Simulation summary

With DFT-LDA, we obtain for trigonal TlScGeF₆ [P312] an atomic volume of 17 Å³ per atom.
Calculations on tetragonal Pt₂Ti₂GeSi [P4̄m2] (-1.2% biaxial strain parallel to (001)) with TPSS yield an energy relative to the unstrained structure of 4.052 meV/atom and a mean in-plane stress σ∥ (positive = tensile) of -2.203 GPa.
With BLYP, we obtain for trigonal barium metatantalate [P3̄1m] a computed minimum direct band gap of 4.210 eV. Experiment gives BaTa2O6 (tetragonal, P4/mbm) a band gap of 3.8 eV.
With GGA-PBEsol, we obtain for monoclinic InAl₃N₂PAs [Cm] an atomic volume of 16 Å³ per atom.
Calculations on monoclinic OsRbCsO₂F₄ [Cm] (+3% biaxial (001) strain at constant perpendicular cell length) with HSE yield a computed minimum direct band gap of 3.217 eV.
With r2SCAN+rVV10+SOC, we obtain for RhPt2Cd [C2/m] a computed band gap of 0.0 eV.
With r²SCAN, we obtain for Cr3Si-type RhNb₃ (+1.5% biaxial (001) strain at constant perpendicular cell length) a N(E) within ~0.2 eV of EF of 0.653 states/eV per atom, an energy relative to the unstrained structure of 11.85 meV/atom and a mean in-plane stress σ∥ (positive = tensile) of 7.189 GPa.
With HSE, we obtain for cubic ZnRa₂TeO₆ [Fm3̄m] (remark: doubtful) a directional harmonic mean hole mass ⟨1/mh*⟩⁻¹ of 1.856 m_e.
With r²SCAN, we obtain for tetragonal LiNaS [P4₂/mmc] a ΔEf of -1.3 eV atom⁻¹.
Calculations on LiCa2AsO [P4/mmm] with rMS-RPBEl yield an atomic volume of 19 Å³ per atom.
Calculations on CdSc2S4 [P-42m] with GGA-PBEsol yield an elastic stiffness c13 of 23.73 GPa, an elastic stiffness c33 of 33.24 GPa, an elastic stiffness c44 of 13.56 GPa, a Voigt-Reuss-Hill Poisson ratio ν_VRH of 0.343, a polycrystalline longitudinal elastic wave velocity vl of 3.689 km s⁻¹ and a transverse sound velocity vt of the polycrystalline aggregate of 1.803 km s⁻¹.
With MN15-L, we obtain for tetragonal HgLi₂SiTe₄ [I4̄2m] an electron band mass of 0.16 m_e.
Calculations on tetragonal Ag₄OSe [P4mm] with HSE yield a ΔEf of 0.0 eV atom⁻¹.
With GGA-PBEsol, we obtain for CrB4 [Immm] (+1.6% uniaxial strain along [100], other dimensions held) a minimum optical phonon frequency ω_min at the Γ point (imaginary modes negative) of 393.9 cm^-1.
With HSE, we obtain for cubic Au₃Cr [Pm3̄m] an atomic volume of 17 Å³ per atom.
With MACE-MPA-0 (machine-learned potential), we obtain for MgLu3N [Pm-3m] a ΔEf of -0.8 eV atom⁻¹.
With PET-OMat-S (machine-learned potential), we obtain for tetragonal V₂BaP₂ [I4/mmm] a G_VRH of 41.26 GPa, a Young's modulus (Voigt–Reuss–Hill average) of 105.8 GPa, an elastic stiffness c11 of 118.6 GPa, an elastic stiffness c12 of 74.98 GPa, an elastic stiffness c13 of 57.14 GPa and an elastic stiffness c33 of 115.9 GPa.
With r²SCAN, we obtain for orthorhombic WHfTiC₃ [Imm2] a D_calc of 11.35 g cm⁻³, a ⟨dNN⟩ of 2.190 angstrom, a length of lattice vector a of 3.132 angstrom, a lattice parameter b of 4.430 angstrom, a c lattice constant of 9.414 angstrom and a mean distance between the tungsten site and the 6 closest atoms of 2.204 angstrom.
With HSE, we obtain for monoclinic Cd₂Pb₄S₃Se₃ [C2/m] ([010] axis strained uniaxially by +1.5%) an atomic volume of 26 Å³ per atom.
Calculations on YSc2GaN4 [Cmmm] with PBEsol on HSE06 bands with spin–orbit coupling (remark: doubtful) yield an electron mobility (directional average, 300 K) of 362.0 cm² V⁻¹ s⁻¹, a mean electron mobility in the plane of strain at room temperature of 299.9 cm² V⁻¹ s⁻¹, an out-of-plane electron mobility at room temperature under in-plane strain of 486.2 cm² V⁻¹ s⁻¹, an isotropically averaged hole mobility (T = 300 K) of 141.2 cm² V⁻¹ s⁻¹, an in-plane averaged hole mobility μh (strained plane, T = 300 K) of 155.9 cm² V⁻¹ s⁻¹ and a μh (300 K, perpendicular to the strained plane) of 111.7 cm² V⁻¹ s⁻¹.
Calculations on rhombohedral Ga₃Co₄Mn [R3̄m] (-2.4% biaxial strain parallel to (0001)) with r2SCAN+rVV10 yield a N(E) within ~0.2 eV of EF of 0.513 states/eV per atom, a spin polarization around the Fermi energy of 35.17 %, a largest atomic spin magnetic moment of 3.236 μB, an energy relative to the unstrained structure of 18.04 meV/atom and a mean in-plane stress σ∥ (positive = tensile) of -10.69 GPa.
Calculations on Mg2BeHgZn2Te6 [C2] with MACE-MPA-0 (machine-learned potential) yield a G_VRH of 16.50 GPa, a Young's modulus (Voigt–Reuss–Hill average) of 43.67 GPa, a frequency of the highest optical mode at Γ in the computed cell of 440.5 cm^-1, a mixing enthalpy with respect to Imm2 MgHgZnTe₃ and Imm2 MgBeZnTe₃ of -1.813 meV/atom, a Voigt-Reuss-Hill Poisson ratio ν_VRH of 0.323 and a polycrystalline longitudinal elastic wave velocity vl of 3.509 km s⁻¹.
Calculations on orthorhombic ZnCd₂SeTe₂ [Cmc2₁] with PBEsol+D3(BJ) yield a computed band gap of 1.1 eV.
Calculations on 1T-vanadium(IV) sulfide [P3̄m1] ([112̄0] axis strained uniaxially by -1.2%) with r²SCAN yield a N(E) within ~0.2 eV of EF of 0.350 states/eV per atom, an avg. Fermi velocity vF of 1.805 10⁵ m/s, a spin polarization around the Fermi energy of 52.39 % and a largest atomic spin magnetic moment of 1.053 μB.
With GGA-PBEsol, we obtain for scheelite-type CaMoO4 [I41/a] (+2% uniaxial strain along [001]) (remark: without LO-TO splitting) a maximum zone-center phonon frequency (no LO-TO splitting) of 878 cm^-1. Measurements on unstrained CaMoO4 (scheelite, I41/a) find a highest zone-centre phonon of 880 cm⁻¹ (powder, Raman).
With r²SCAN, we obtain for tetragonal GeSi₃ [P4̄m2] ([100] axis strained uniaxially by +0.8%) a computed minimum direct band gap of 0.745 eV.
With BLYP, we obtain for La3SnO [Imm2] a ΔEf of -1.5 eV atom⁻¹.
Calculations on Pt3Ga [R-3m] with HSE yield a computed band gap of 0.0 eV.
Calculations on YTiRh2 [P4/mmm] with GGA-PBEsol yield an atomic volume of 17 Å³ per atom.
Calculations on rhombohedral InHgPSe [R3m] with PET-OMAD-S (machine-learned potential) yield a G_VRH of 22.45 GPa, a Young's modulus (Voigt–Reuss–Hill average) of 59.47 GPa, an elastic stiffness c11 of 89.50 GPa, an elastic stiffness c12 of 37.16 GPa, an elastic stiffness c13 of 37.44 GPa and an elastic stiffness c33 of 106.2 GPa.
With HSE, we obtain for monoclinic In₂Sr₃As₄ [C2/m] an average nearest-neighbor distance around Sr (CN = 5) of 3.165 angstrom.
Calculations on monoclinic Ga₂Ca₃As₄ [C2/c] with PBEsol+D3 yield a computed band gap of 0.5 eV.